crystal & space group & expt. & method & result \\
\hline
wurtzite InN & - & InN (P63mc): C33 = 265 GPa (film, grazing-incidence inelastic x-ray scattering), C44 = 55 GPa (film, grazing-incidence inelastic x-ray scattering), C66 = 58 GPa (film, grazing-incidence inelastic x-ray scattering) & r2SCANh & second-order elastic constant C33 236 GPa; second-order elastic constant C44 53.7 GPa; second-order elastic constant C66 59.7 GPa \\
Bi2Fe4O9 & Pbam & a = 7.975, b = 8.441, c = 6.004 Å (orthorhombic Pbam, 200 K, neutron powder diffraction, on the paper's own axes) & BEEF-vdW & lattice parameter a 8.098 angstrom; unit-cell edge length b 8.648 angstrom; lattice parameter c 6.106 angstrom \\
ZnSO4·7H2O & P212121 & - & optB86b-vdW & second-order elastic constant C33 36.7 GPa; second-order elastic constant C44 12.1 GPa; second-order elastic constant C66 19.3 GPa \\
rocksalt KBr & - & a = 6.59 Å (298 K) & r2SCANh & lattice parameter a 6.609 angstrom \\
monoclinic RbPb2Cl5 & P21/c, #14 & - & revPBE & formation enthalpy -1.38 eV atom⁻¹ \\
orthorhombic SrB4O7 & Pmn21, #31 & a = 10.711, b = 4.427, c = 4.235 Å (diffraction, on the paper's own axes) & GGA-PBEsol & lattice parameter a 10.714 angstrom; unit-cell edge length b 4.423 angstrom; lattice parameter c 4.234 angstrom \\
cubic perovskite KZnF3 & - & bulk modulus = 79.97 GPa (perovskite, 295 K, adiabatic, ultrasonic pulse) & vdW-DF2 & bulk modulus 70 GPa \\
rocksalt LiCl & Fm-3m, #225 & a = 5.13 Å (rock-salt (B1), 298 K) & LDA & lattice parameter a 4.964 angstrom \\